Computed values

InGa5N5Sb (P3m1, trigonal) was studied in DFT (LDA), where its formation energy per atom equals -0.4 eV atom⁻¹.

Within v2-sregTM, Sc2CF2 (P-3m1, trigonal) is found to have an electron effective mass of 0.61 m_e.

LaNiZn (P4/nmm, tetragonal) (cell parameters taken from LaNiAl) was studied in DFT-PBEsol, where its average DOS within approximately ±0.2 eV of the Fermi level equals 1.065 states/eV per atom, its free-carrier plasma energy averaged over all directions equals 4.307 eV, its basal-plane Drude plasma energy ħω_p equals 4.046 eV, its free-carrier plasma energy in the c direction equals 4.786 eV, its direction-averaged ρλ equals 9.589 10⁻¹⁶ Ω m² and its (ρλ)_ab equals 10.50 10⁻¹⁶ Ω m².

Within DFT-PBEsol, Zr3As2O3 (Cmcm, orthorhombic) (remark: without LO-TO splitting) is found to have a maximum zone-center phonon frequency (no LO-TO splitting) of 599 1/cm.

Hf5Cd (P4/mmm) (+2% uniaxial strain along [100]) was studied in SevenNet-l3i5 (machine-learned potential) (remark: without LO-TO splitting), where its maximum zone-center phonon frequency (no LO-TO splitting) equals 127 1/cm.

RbCu4S3 (P4/mmm, tetragonal) (cell parameters taken from KCu4S3) was studied in DFT-r2SCAN, where its avg. NN distance r_NN equals 2.436 Å and its ⟨d⟩ from the Rb site to its 20 NNs equals 3.611 Å.

Within DFT (LDA), NaCu3Se2 (P-3m1, trigonal) (remark: doubtful: it relaxed to a cell whose proportions differ from the given one's by over 8%) is found to have a formation energy per atom of -0.1 eV atom⁻¹.

Within DFT (LDA), Au2Cd (Immm, orthorhombic) is found to have a mean atomic volume of 17 Å3/atom.

PbSb2O6-type CaSb2O6 (-1.5% isotropic strain within the (0001) plane) was studied in DFT-PBEsol, where its unit-cell edge length a equals 5.198 Å, its c equals 5.099 Å, its volumetric mass density equals 5.283 g cm⁻³, its avg. NN distance r_NN equals 2.040 Å, its shortest bond length from Sb to its first coordination sphere equals 1.997 Å and its distance from antimony to the furthest atom in its first coordination sphere equals 1.997 Å. Experimentally, unstrained CaSb2O6 (P-31m) has a = 5.24, c = 5.022 Å (294 K, diffraction).

Within DFT-r2SCAN, TaWMo2N4 (P-3m1, trigonal) (P = 3 GPa) is found to have a ΔV/V_0 of -0.787 %.

Within PET-OMAD-S (machine-learned potential), W4MoC5 (Amm2, orthorhombic) is found to have a mean atomic volume of 10 Å3/atom.

WMoRu2 (Pmmm) (on the lattice of WMoPt2) was studied in optPBE-vdW, where its average DOS within approximately ±0.2 eV of the Fermi level equals 1.290 states/eV per atom and its ⟨v_F⟩ equals 4.151 10⁵ m/s.